Calculated properties

r²SCAN run on Ni9O8Cl2 [R-3m] finished: V/N = 10.5 A^3/atom
r2SCAN+U run on LiCo3O5 [Cmcm] finished: V/N = 9.5 A^3/atom
r²SCAN run on rock-salt MgS [Fm-3m] finished: V/N = 17.6 A^3/atom [experiment: volume 17.61 Å³/atom (diffraction)]
r²SCAN run on Tl3Fe4F13 [I4/mmm] finished: V/N = 13.5 A^3/atom
r2SCAN+rVV10 run on hexagonal dilithium peroxide finished: V/N = 7.9 A^3/atom [experiment: volume 8.37 Å³/atom (diffraction)]
r²SCAN run on Sr3Fe2O5Br2 [I4/mmm] finished: V/N = 17.0 A^3/atom [experiment: volume 16.56 Å³/atom (diffraction)]
r²SCAN run on MgSc2SiO6 [P2_1/c] finished: V/N = 9.4 A^3/atom
r²SCAN run on fcc scandium(III) hydride finished: V/N = 6.7 A^3/atom
r2SCAN+U run on LiMn3O4 [Cmmm] finished: V/N = 10.1 A^3/atom
r2SCAN+rVV10 run on AgBe3S4 [P-4m2] finished: V/N = 16.0 A^3/atom
GGA-PBE run on Cs8Tl3In3 [R3] finished: V/N = 73.1 A^3/atom
GGA-PBE run on stetindite (cerium(IV) orthosilicate) finished: V/N = 13.0 A^3/atom [experiment: volume 12.49 Å³/atom (diffraction)]
r²SCAN run on La2MoO6 [Ccce] finished: V/N = 15.0 A^3/atom [experiment: La2MoO6 (I-42m): volume 14.85 Å³/atom (diffraction)]
r²SCAN run on Fe7Co9 [Pm-3m] finished: V/N = 11.3 A^3/atom
r²SCAN run on Na2GeO2Te [P2_1] finished: V/N = 21.7 A^3/atom
GGA-PBE run on lautite (CuAsS) finished: V/N = 19.9 A^3/atom [experiment: volume 19.35 Å³/atom (298 K, diffraction)]
r2SCAN+rVV10 run on LiPbF3 [R-3c] finished: V/N = 11.6 A^3/atom
r2SCAN+rVV10 run on HfMoI7 [Cm] finished: V/N = 38.0 A^3/atom
r²SCAN run on Mg2Ti2NbN5 [I4_1/a], no spin finished: V/N = 9.9 A^3/atom
r²SCAN run on CsTlSn2Te6 [P1] finished: V/N = 44.6 A^3/atom
r²SCAN run on Hf2Ti3Ni2Os3 [P4mm] finished: V/N = 15.1 A^3/atom
r²SCAN run on Cs2PbSn [C2/c] finished: V/N = 50.3 A^3/atom
HSE run on K2Sn2BiSb [P3m1] finished: V/N = 38.0 A^3/atom
r²SCAN run on nickel cyanamide [Pnnm] finished: V/N = 9.5 A^3/atom [experiment: NiCN2 (P63/mmc): volume 9.98 Å³/atom (293 K, diffraction)]
r²SCAN run on SmTl9 [C2/m] finished: V/N = 29.3 A^3/atom
r²SCAN run on La2ZrTiSb2 [P-4m2] finished: V/N = 27.4 A^3/atom
r2SCAN+U+rVV10 run on AgFeBr4 [P-42c] finished: V/N = 31.3 A^3/atom
r²SCAN run on GdRu6P4 [P-6m2] finished: V/N = 14.0 A^3/atom
r2SCAN+rVV10 run on NaTl2ScBr6 [Fm-3m] finished: V/N = 31.2 A^3/atom
r2SCAN+D4 run on GaTeI7 [Cm] finished: V/N = 47.3 A^3/atom
r2SCAN+rVV10 run on RbLi2Bi [Pmmn] finished: V/N = 30.6 A^3/atom
r²SCAN run on VPO4·H2O [C2/c] finished: V/N = 9.7 A^3/atom